| Crystal | Space group | System | Functional | Remark | Highest-frequency Γ mode without LO–TO splitting [cm-1] | expt. |
|---|---|---|---|---|---|---|
| Co-Ni-Pd compound Co3Ni2Pd | #164 | - | SevenNet-l3i5 (machine-learned potential) | without LO-TO splitting | 362 | - |
| InGaP2 | P3m1 | +4.5% shear strain between [11-20] and [1-100] | CHGNet 0.3.0+D3(BJ) (machine-learned potential) | without LO-TO splitting | 312 | unstrained InGaP2 (alloy, F-43m): highest zone-centre phonon 372 cm⁻¹ (infrared transmission) |